Computed values

| Crystal | Symmetry | Case | Method | Remark | Result | expt. |
|---|---|---|---|---|---|---|
| cubic Ba2Ir3O9 | I23, cubic | O-site H (H_O) (site 2 of 2), on 1 of 18 sublattice sites | mBEEF | - | density of states within about 0.4 eV of the Fermi level 0.465 states/eV per atom | - |
| tetragonal AgTlI2(100) | I4/mcm, tetragonal | t_film = 12.3 Å | LDA | doubtful: it includes the strain energy of another functional's geometry | surface energy 0.21 J/m2 | - |
| K2NiF4-type dicalcium germanate | - | - | r²SCAN | - | volume 11.7 Å³/atom | Ca2GeO4 (Pnma): volume = 14.46 Å³/atom (295 K, diffraction) |
| tetragonal NiAu4Zn3(110) | P4/mmm, tetragonal | t_film = 6.6 Å | r²SCAN | doubtful | density of states within about 0.2 eV of the Fermi level 0.525 states/eV per atom | - |
| tetragonal MgCd6ZnSe8 | I-4m2, tetragonal | neutral missing Cd atom (v_Cd), simulation box of 32 atoms | GGA-PBEsol | doubtful: the moment doesn't fit the electron count, so bands are partly filled on this k-mesh | net spin moment of the cell 0.744 μB; largest spin moment on one atom 0.110 μB | - |
| orthorhombic Sr2Au3Bi | Fmmm, orthorhombic | neutral missing Bi atom (v_Bi), 36-atom cell, μ_i = μ_i(pure element) | BEEF-vdW | doubtful: it includes the strain energy of another functional's geometry | formation energy 1.06 eV | - |
| monoclinic Na2HOBr(010) | P21/m, monoclinic | t_film = 3.7 Å | HISS+SOC | - | calculated smallest direct gap 5.655 eV | - |
| rhombohedral CdSnCl6(11-20) | R-3, rhombohedral | t_film = 9.4 Å | HSE12 | - | ionization potential 8.82 eV | - |
| tetragonal magnesium boronitride (Mg3BN3) | P4/mmm, tetragonal | B-site Sn (Sn_B), on 1 of 4 sublattice sites | HSE06 | - | calculated widest gap near the Fermi level 0.457 eV; calculated gap between filled and empty levels 0.068 eV; net spin moment of the cell 1 μB; largest spin moment on one atom 0.159 μB | - |
| hexagonal Mg3Ir2PdIn3(10-10) | P-62m, hexagonal | t_film = 19.9 Å | GGA-PBEsol | - | work function 4.19 eV | - |
| Cu3V2O8 | P21/c | Li substituting for Cu (site 2 of 2), 1 in 6 | r2SCAN+rVV10 | not the ground state | net spin moment of the cell 4 μB; largest spin moment on one atom 0.654 μB | - |
| cubic ScTiMn4 | F-43m, cubic | neutral Sc-on-Ti antisite (Sc_Ti), simulation box of 24 atoms | AM05 | - | density of states within about 0.4 eV of the Fermi level 1.280 states/eV per atom; spin polarisation near the Fermi level 21.74 %; net spin moment of the cell 6.523 μB; largest spin moment on one atom 0.497 μB | - |
| cubic MnFe2Si | Fm-3m, cubic | Fe-site Co (Co_Fe), on 1 of 16 sublattice sites | r²SCAN | doubtful | substitution energy -0.85 eV | - |
| tetragonal Pd2CuIn | I4/mmm, tetragonal | - | PET-OMat-S (machine-learned potential) | without LO-TO splitting | highest zone-center phonon 193 cm-1 | - |
| CuAl2-type iron digermanide | - | - | HSE06 | - | density of states within about 0.4 eV of the Fermi level 0.216 states/eV per atom; spin polarisation near the Fermi level 25.53 %; largest spin moment on one atom 2.418 μB | ordered moment = 1 μB (for Fe, 4.2 K, approximate) |
| Sc3PdAg3O8 | C2/m | - | TPSSh | - | calculated widest gap near the Fermi level 1.812 eV; calculated gap between filled and empty levels 1.812 eV | - |